First-principles data

* La₂Cu₂Ga (Immm), (100) face, 8.6 Å thick film: DFT-PBEsol work function 3.22 eV
* L21 TiCo₂Al, Rh at the Co position, substitution level 1/16: r2SCAN+rVV10 (remark: doubtful: the average over energy may be far from the value at the Fermi level itself, and can even change the other way) spin polarisation near the Fermi level 84.91 %
* tetragonal LaVO₄, Sc at the vanadium position, substitution level 1/6: PBEsol+U (remark: doubtful: the moment doesn't fit the electron count, so bands are partly filled on this k-mesh) calculated widest gap near the Fermi level 3.109 eV, calculated gap between filled and empty levels 0.000 eV; vs experiment: undoped LaVO4 (monoclinic monazite, P21/c): band gap 3.5 eV (powder)
* ordered Ga₀.₈Al₀.₂Sb (I4̄), (100) face, 4.8 Å thick film: DFT-PBEsol calculated smallest direct gap 0.221 eV; vs experiment: Ga0.8Al0.2Sb (alloy, F-43m): band gap 0.94 eV (300 K, cast ingot, p-type 8.6e17 to 2.8e18 cm-3, optical)
* AgCu₂GaS₄ (Pmn2₁), (010) face, 12.7 Å thick film: DFT-HSE06 (remark: doubtful: it includes the strain energy of another functional's geometry) surface energy 0.43 J/m2
* Ag2Au6Al (Immm): PET-OMAD-S (machine-learned potential) elastic Debye temperature 170.1 K
* K₂Al₂O₃F₂ (C2/m): HSE03 calculated widest gap near the Fermi level 5.473 eV, calculated gap between filled and empty levels 5.473 eV
* Ni₈Te (I4/mmm): SevenNet-0 (machine-learned potential) shear modulus (Hill average) 53.51 GPa, Young's modulus (Hill average) 146.8 GPa, elastic constant C11 267.9 GPa, elastic constant C12 131.3 GPa, elastic constant C13 167.1 GPa, elastic constant C33 251.0 GPa
* Ta₃TiV₂C₆ (P3m1), Si at the C position (site 2 of 6), substitution level 1/24: DFT-r2SCAN lattice constant a 3.105 Å, lattice constant c 15.08 Å, mean distance from the doped site to its 6 nearest neighbours 2.367 Å, change in volume per atom 2.346 %
* Sr₂CuP₂O₈ (C2/m), (001) face, 18.8 Å thick film: optB88-vdW (remark: not the ground state) net magnetic moment 0.08 μB/atom
* MoMn₂B₄ (Immm), neutral B-on-Mn antisite defect, 35 atoms per supercell, pure elements as reference: PET-OMat-S (machine-learned potential) formation energy 2.95 eV
* Ti₃MoAl₂ (P3̄m1), (101̄0) face, 7.7 Å thick film: DFT-HSE06 (remark: doubtful: it includes the strain energy of another functional's geometry) surface energy 2.51 J/m2
* Y₃AlC₃ (Pmma), Cd at the Al position, substitution level 1/4: SOGGA density of states within about 0.4 eV of the Fermi level 0.327 states/eV per atom
* SnO (P2₁2₁2₁), (010) face, 10.9 Å thick film: EV93 calculated band gap 1.35 eV; vs experiment: bulk SnO (P4/nmm): band gap 0.7 eV (indirect, approximate)
* ScAgGa (P6₃/mmc): DFT-HSE06 (remark: doubtful: it includes the strain energy of another functional's geometry) formation energy -0.46 eV/atom
* ZrHg (P4/mmm), Ta at the Zr position, substitution level 1/16: DFT-r2SCAN lattice constant a 3.136 Å, lattice constant c 4.271 Å, mean distance from the doped site to its 12 nearest neighbours 3.059 Å, change in volume per atom -0.835 %
* CuTa2O6 (P-1), (100) surface, 7.3 Å film: LDA+U (remark: not the ground state) net magnetic moment 0.11 μB/atom
* BaPtZn (P63/mmc), (11-20) surface, 8.8 Å film: DFT-HSE06 calculated band gap 0.00 eV
* WO3 (P4/nmm), Li substituting for W, 1 in 8: DFT-PBEsol (remark: doubtful: the cell isn't fully relaxed) substitution energy 12.18 eV
* Ca₂Pt₃AgGe₄ (P4̄m2), neutral Ca monovacancy, 30 atoms per supercell, pure elements as reference: PET-MAD-S 1.6 (machine-learned potential) formation energy 3.58 eV
* Cd₇Se₃Te₄ (R3m), Bi at the Te position (site 2 of 4), substitution level 1/12: DFT (LDA) (remark: doubtful: the moment doesn't fit the electron count, so bands are partly filled on this k-mesh) net spin moment of the cell 0.614 μB, largest spin moment on one atom 0.250 μB
* LiAlP₂S₆, Se at the P position in a sheet, substitution level 1/8: DFT-HSE06 (remark: doubtful) ionization energy 6.10 eV
* Bi₂CuO₄ (P4/ncc), Pb at the Bi position, substitution level 1/8: r2SCANh (remark: not the ground state) calculated gap between filled and empty levels 0.000 eV, net spin moment of the cell 3 μB, largest spin moment on one atom 0.670 μB
* TaPt₈ (I4/mmm), (001) face, 7.8 Å thick film: DFT-r2SCAN surface energy 2.37 J/m2
* Ba3Hg2P4 (C2/m): PET-OMAD-S (machine-learned potential) elastic Debye temperature 222.2 K
* In₇Te₁₀ (R32), Ti at the Te position (site 5 of 5), substitution level 1/20: sX-LDA calculated widest gap near the Fermi level 0.684 eV, calculated gap between filled and empty levels 0.684 eV
* TiNi₂ (P6₃/mmc), (101̄0) face, 8.1 Å thick film: r2SCAN+rVV10 surface energy 2.65 J/m2
* IrRh₈ (I4/mmm), (001) face, 5.7 Å thick film: DFT (LDA) work function 5.17 eV
* LaMn₂Rh₃ (P6/mmm), neutral Mn monovacancy, 36-atom supercell: DFT-r2SCAN mean outward shift of the defect site's first shell of neighbours -0.055 Å, largest shift of a host atom 0.191 Å
* SrScP, (100)-cut slab, approximately 10 Å thick, indexed in the ordered unit cell, with Sn on the outermost Sc sites: HSE12s+SOC calculated band gap 0.00 eV
* ScPd₅As (P4/mmm), Ga at the As position, substitution level 1/4: DFT-r2SCAN substitution energy -0.45 eV
* wadsleyite (Mg2SiO4) (Imma): DFT-HSE06 lattice constant a 5.697 Å, lattice constant b 11.43 Å, lattice constant c 8.251 Å; vs experiment: a = 5.698, b = 11.438, c = 8.257 Å (diffraction, on the paper's own axes)